Crystal & Space group & System & measured & Functional & Remark & Result \\
\hline
SnGeTe4 & No. 65 & - & - & PBEsol & doubtful: it includes the strain energy of another functional's geometry & formation energy 0.19 eV/atom \\
AgCu & No. 123 & -3% uniaxial deformation along [001] & - & r2SCAN & doubtful: the k-mesh, or the interpolation on it, may be too coarse & ΔE vs. the undeformed cell 2.659 meV per atom; longitudinal stress in uniaxial tension (+) or compression (−) -1.164 GPa \\
half-Heusler HfNiSi & - & - & - & PBE & - & second-order elastic constant C44 88.56 GPa; ν (Hill average) 0.262; polycrystalline longitudinal sound velocity 5.457 km/s; S-wave velocity of the polycrystalline material 3.100 km/s; elastic-constant Debye temperature TD 406.2 K \\
Mg5ZnP2BiAs & No. 38 & - & - & HSE06 & - & calculated minimum direct band gap 0.948 eV \\
Y2PtZn & No. 123 & - & - & PBE & - & formation energy -0.80 eV/atom \\
HfTi3Si4 & No. 6 & Pm ordering, 40% unlike pairs & - & PBE & - & V/N 15.6 Å^3/atom \\
PdAu2Sn & P3m1 & at 8 GPa & - & r2SCAN & - & average DOS within approximately ±0.2 eV of the Fermi level 0.293 states/eV per atom \\
ScIn2GaN4 & No. 12 & - & - & LDA & - & electron effective mass 0.13 mₑ \\
Tl6Sb5Bi & No. 115 & same cell size and shape as In6Sb5Bi & - & optB88-vdW & doubtful & average DOS within approximately ±0.4 eV of the Fermi level 0.187 states/eV per atom \\
Nb2VRe & No. 10 & -1% uniaxial deformation along [010] & - & PET-OMat-S (machine-learned potential) & - & lowest q = 0 optical phonon frequency ν_opt (minus sign if imaginary) 147.9 cm^-1 \\
Rb2ScAgBr6 & Fm-3m & - & - & HSE06 & - & calculated minimum direct band gap 4.349 eV \\
AlN (aluminum nitride) & No. 194 & - & AlN (F-43m): smallest direct gap = 5.93 eV (film, spectroscopic ellipsometry) & HSE06@PBE & - & calculated minimum direct band gap 3.840 eV \\
Au2PTe3I2 & No. 6 & +2% equibiaxial strain in (001) & - & PBE & - & d_max from Te to its first coordination shell 2.834 Å; strain perpendicular to the (001) plane -2.344 % \\
S (sulfur) & No. 152 & - & S (Fddd): volume = 25.76 Å³/atom (298 K, diffraction) & PBEsol & - & V/N 24.8 Å^3/atom \\
BiSbSe2Te & R3m & +1.5% biaxial strain in the (0001) plane & unstrained BiSbSe2Te (phase not stated): band gap = 0.3 eV (single crystal, approximate, bulk gap of topological insulator) & GW (G₀W₀@PBE) & - & calculated E_gap 0.53 eV \\
W2S3Se & No. 156 & - & - & PBE+D3(BJ) & - & V/N 18.0 Å^3/atom \\
Rb6ScAlO6 & No. 8 & - & - & SevenNet-l3i5 (machine-learned potential) & - & formation energy -1.96 eV/atom \\
Hg4Cr2As3I3 & No. 6 & - & - & LDA & - & average DOS within approximately ±0.4 eV of the Fermi level 0.242 states/eV per atom; degree of spin polarisation around EF 71.09 %; largest single-site spin moment (m_max) 4.253 μ_B \\
SbBN2 & No. 38 & - & - & rVV10 & - & mass per unit volume 4.787 g/cm³; average nearest-neighbour interatomic distance 1.671 Å; unit-cell parameter a 6.223 Å; b-axis length 2.820 Å; c lattice constant 19.04 Å; average distance from the Sb site to its 3 nearest neighbors 2.184 Å \\
SrHfTa2O8 & No. 8 & - & - & PBE & doubtful & harmonic mean of the directional hole effective masses 2.681 mₑ \\
3R-tantalum disulfide & No. 160 & at 1 GPa & - & r2SCAN+rVV10 & - & calculated E_gap 0.00 eV \\
MnCoTi2O6 & No. 146 & - & - & PBE & not the ground state & largest single-site spin moment (m_max) 3.912 μ_B \\
NiTiF6 & No. 225 & - & - & PBE+U & - & V/N 15.1 Å^3/atom \\
Nb2CSi & No. 166 & - & - & r2SCAN & - & V/N 14.2 Å^3/atom \\
Y2GeSiO7 & No. 8 & - & - & HSE06@PBE & - & calculated E_gap 6.33 eV \\
TiNi6Al & No. 123 & - & - & PBE & - & V/N 11.5 Å^3/atom \\
GaAlN2 & P-6m2 & - & - & LDA & without LO-TO splitting & highest optical phonon frequency at Γ 689 cm^-1 \\
spinel ZnSc2O4 & - & - & - & rigid-ion Morse (force field) & - & V/N 11.8 Å^3/atom \\
Cu2InScO4 & No. 10 & - & - & MACE-MPA-0+D3(BJ) (machine-learned potential) & - & lowest q = 0 optical phonon frequency ν_opt (minus sign if imaginary) 68.13 cm^-1 \\
titanium dioxide(B) & No. 12 & +3.6% [001] uniaxial strain, lateral dimensions fixed & unstrained TiO2 (anatase, I41/amd): hole mass = 0.8 m_e (298 K) & GFN1-xTB (tight binding) & doubtful & harmonic mean of the directional hole effective masses 3.136 mₑ \\
Li5Cl4Br & No. 166 & - & - & r2SCAN+D4 & - & harmonic mean of the directional hole effective masses 0.861 mₑ \\
LiLaTiO4 & P4/nmm & -0.75% biaxial strain in the (001) plane & - & PET-OMAD-S (machine-learned potential) & doubtful: it relaxed to a cell whose proportions differ from the given one's by over 8% & ΔE vs. the undeformed cell 1.249 meV per atom; mean biaxial stress (tension positive) -2.099 GPa \\